Q: What does r²SCAN give for Bi4SiSe8 (F-43m)?
A: The energy of formation is -0.41 eV/atom.

Task: estimate the PBEsol result for NbPtNi2Al4 (R3m).
Answer: energy of formation -0.57 eV/atom

Task: estimate the SevenNet-0 (machine-learned potential) result for ordered Rb0.25K0.75I (Cmmm, no. 65).
Answer: energy of formation -1.62 eV/atom

Task: estimate the vdW-DF-cx result for orthorhombic LaYAl$_2$ (Amm2) (remark: doubtful: it includes the strain energy of another functional's geometry).
Answer: energy of formation -0.38 eV/atom

Q: What does PBEsol give for trigonal Mg$_4$STe$_3$ (P3m1)?
A: The energy of formation is -0.93 eV/atom.

Q: What does WC give for monoclinic MgZn$_3$Se$_4$ (C2/m) (remark: doubtful: it includes the strain energy of another functional's geometry)?
A: The energy of formation is -0.65 eV/atom.

Task: estimate the RPA@PBEsol result for orthorhombic Mn$_4$Fe$_3$Ni (Fmmm) (remark: doubtful: it includes the strain energy of another functional's geometry).
Answer: energy of formation 0.09 eV/atom

Q: What does PET-OMat-S (machine-learned potential) give for rhombohedral La$_2$CoAg (R3m)?
A: The energy of formation is -0.13 eV/atom.

Task: estimate the MACE-MPA-0 (machine-learned potential) result for rhombohedral CaCu$_2$In (R$\bar{3}$m).
Answer: energy of formation -0.16 eV/atom

Q: What does RPA@r²SCAN give for CrSi2-type WAl$_2$?
A: The energy of formation is -0.03 eV/atom.

Task: estimate the r²SCAN result for monoclinic Zn$_2$SnAs$_3$ (Cm) (atomic ordering with Cm symmetry).
Answer: energy of formation -0.18 eV/atom

Q: What does SCAN give for ZrRuIr2 (P4/mmm)?
A: The energy of formation is -0.67 eV/atom.

Task: estimate the r²SCAN+rVV10 result for triclinic C$_7$H$_9$NO$_2$Se (P1) (remark: doubtful: it includes the strain energy of another functional's geometry).
Answer: energy of formation -0.13 eV/atom

Task: estimate the LDA result for tetragonal Hf$_4$FeCu$_3$ (P4/mmm) (remark: doubtful: it includes the strain energy of another functional's geometry).
Answer: energy of formation -0.16 eV/atom

Task: estimate the r²SCAN+SOC result for rhombohedral Sc$_8$Si$_4$TeSe$_3$ (R$\bar{3}$m).
Answer: energy of formation -1.26 eV/atom

In the lab, SnTe (Fm-3m) shows a formation enthalpy of -60.6 kJ/mol (give or take 0.043, at 298 K, by mass spectrometry of the vapour).
Task: estimate the MS-B86bl result for SnTe (F-43m).
Answer: energy of formation 0.01 eV/atom

Task: estimate the SevenNet-0 (machine-learned potential) result for La4GeTeSe2 (I4/mmm).
Answer: energy of formation -1.63 eV/atom

Task: estimate the PBEsol result for Sr4N2FI (R-3m).
Answer: energy of formation -1.59 eV/atom

Task: estimate the r²SCAN result for Ta3Nb4Rh6 (R-3m).
Answer: energy of formation -0.45 eV/atom

Task: estimate the RPA@r²SCAN result for rhombohedral Co$_2$IrAl$_4$ (R$\bar{3}$m).
Answer: energy of formation -0.53 eV/atom

Task: estimate the SOGGA result for trigonal Hf$_6$GeAs$_2$ (P3) (remark: doubtful: it includes the strain energy of another functional's geometry).
Answer: energy of formation -0.80 eV/atom

Task: estimate the mBEEF result for CsNa2As (R3m).
Answer: energy of formation -0.45 eV/atom

Q: What does r²SCAN-L give for Fe6GaSi (P-6m2)?
A: The energy of formation is -0.14 eV/atom.

Task: estimate the MACE-MPA-0 (machine-learned potential) result for AgSb2Se4 (R-3m) (remark: doubtful: it includes the strain energy of another functional's geometry).
Answer: energy of formation -0.20 eV/atom

Task: estimate the PET-MAD-S 1.6 (machine-learned potential) result for monoclinic Ta$_2$MoTe$_3$S$_3$ (Cm) (remark: doubtful: it includes the strain energy of another functional's geometry).
Answer: energy of formation -0.73 eV/atom

Task: estimate the r²SCAN result for tetragonal Sr$_2$HfNbSe$_6$ (P4/mmm).
Answer: energy of formation -1.46 eV/atom

Task: estimate the PBEsol result for rhombohedral NaUSe$_4$ (R$\bar{3}$m).
Answer: energy of formation -0.69 eV/atom

Q: What does r²SCAN give for Ni6FeIr (P-3m1)?
A: The energy of formation is -0.04 eV/atom.

Q: What does vdW-DF-cx give for TaAg8 (I4/mmm) (remark: doubtful: it includes the strain energy of another functional's geometry)?
A: The energy of formation is 0.23 eV/atom.

Experiment gives ErOCl (R-3m) a formation enthalpy of -1003 kJ/mol (powder, 298 K, oxide melt drop solution calorimetry).
Task: estimate the SevenNet-l3i5 (machine-learned potential) result for tetragonal ErOCl.
Answer: energy of formation -3.10 eV/atom

Task: estimate the PET-OMat-S (machine-learned potential) result for trigonal W$_4$CoRhAl$_6$ (P$\bar{3}$m1).
Answer: energy of formation -0.26 eV/atom

Task: estimate the r²SCAN result for cubic HfPtNi$_4$ (F$\bar{4}$3m) (remark: doubtful: it includes the strain energy of another functional's geometry).
Answer: energy of formation -0.53 eV/atom